Simulation summary

PBE+U gives K$_{2}$NaMn$_{2}$F$_{7}$ in I4/mmm a net spin moment of 0.00 μ_B/atom.
HSE03 predicts that TaV$_{3}$O$_{8}$ in Cmmm has a net spin moment of 0.33 μ_B/atom.
PBE predicts that double perovskite strontium copper tungstate (external pressure of 10 GPa) has a net spin moment of 0.10 μ_B/atom.
PBEsol gives CdTiH$_{3}$F$_{3}$ in Pmmm (uniaxial strain ∥ [010]: +2.4%) a net spin moment of 0.05 μ_B/atom.
PBE gives FeCoPdNi in Pmmm a net spin moment of 1.40 μ_B/atom. In experiments on FeCoPdNi (alloy, Fm-3m), the saturation moment per atom is 1.453 μB (50 K, isothermal magnetization).
r2SCAN gives nickel orthotitanate in Fd-3m a net spin moment of 0.57 μ_B/atom.
PBEsol gives WMnB$_{8}$ in P2/m a net spin moment of 0.06 μ_B/atom.
PBEsol gives Ta$_{2}$Mo$_{2}$Co$_{11}$Ni in Amm2 ((001) in-plane biaxial strain of -2.25%, no out-of-plane cell relaxation) a net spin moment of 0.11 μ_B/atom.
PBE+U predicts that Tl$_{2}$Mn$_{3}$BiO$_{8}$ in R-3m has a net spin moment of 0.00 μ_B/atom.
PBEsol predicts that a sheet of MoCl3 (remark: not the ground state) has a net spin moment of 0.25 μ_B/atom.
RPBE predicts that Fe$_{2}$PtNi in P2/m (+1.5% equibiaxial strain in (001)) has a net spin moment of 1.67 μ_B/atom.
PBE+U gives Ba5Mn2BiO10 in I4/mmm a net spin moment of 0.39 μ_B/atom.